Crystal, Space group, Case, Theory, Remark, Result, expt.
Ti4NbGa3, I4/mcm, -, GGA-PBEsol, -, lowest zone-centre optic mode frequency (negative when imaginary) 93.87 cm⁻¹, -
PdAu6Cu, P4/mmm, "neutral Au vacancy (next to 8 Au and 4 Cu), 32-atom cell, from the pure elements", r²SCAN, -, formation energy E_f 0.6 eV, -
(100)-oriented Au2Cu13 surface, P-1, 10.7-Å-thick slab, BEEF-vdW, -, computed band gap 0.0 eV, -
(110)-oriented GaAsO4 surface, C222_1, 10.0-Å-thick slab, GGA-PBEsol, -, electron affinity χ 5.1 eV, -
(110)-oriented Nb5W3 surface, P4/mmm, 6.8-Å-thick slab, GGA-PBEsol, -, D(E) averaged from about 0.2 eV below to about 0.2 eV above EF 1.053 states/eV per atom, -
MgRh2Si, Cmcm, "neutral Si-site vacancy (V_{Si}), 24-atom simulation cell, with respect to the elemental phases", r²SCAN, -, formation energy E_f 3.4 eV, -
CsNiBr3, P63/mmc, -, HSE, -, lattice parameter along the a axis 7.667 Å; cell parameter along the c axis 6.339 Å; density 4.439 g/cm³; mean nearest-neighbour (NN) spacing 2.825 Å; smallest interatomic separation 2.571 Å, "a = 7.431, c = 6.202 Å (100 K, diffraction)"
Fe2Ga2S5, P-3m1, "two-dimensional structure, 2L", r²SCAN, not the ground state, E_vac − E_VBM 4.3 eV, -
ordered Hf0.5Zr0.5PdCuAl, P-4m2, "neutral Al antisite on the Cu site (Al_{Cu}), 32-atom simulation cell, with respect to the elemental phases", PET-MAD-S 1.6 (machine-learned potential), -, formation energy E_f 0.1 eV, -
BaSnNb2O8, C2/m, "(100) surface, 4.5 Å film", r²SCAN+rVV10, -, computed band gap 2.1 eV, -
CrAlF6, R-3, -, r²SCAN, -, lattice parameter along the a axis 4.911 Å; cell parameter along the c axis 12.88 Å, -
(10-10)-oriented FrSnAs surface, P6_3mc, 14.6-Å-thick slab, HSE, doubtful: it includes the strain energy of another functional's geometry, E_surf 0.4 J/m^2, -
TiIrCoSi, F-43m, "substitutional Mg on the Ti site (Mg_{Ti}), 12.5% Mg substitution", r²SCAN+rVV10, not the ground state, computed energy gap between occupied and unoccupied states 0.000 eV, -
Mg2Ga, P6_3/mmc, "substitutional In on the Mg site (In_{Mg}), on 1 of 36 sublattice sites", BLYP, doubtful: it includes the strain energy of another functional's geometry, substitutional energy 0.1 eV, -
InBP2, R3m, -, PET-MAD-S 1.6 (machine-learned potential), -, bulk elastic modulus 89 GPa, -
Ta2Al3, Fdd2, -, r²SCAN, -, D(E) averaged from about 0.2 eV below to about 0.2 eV above EF 0.545 states/eV per atom, -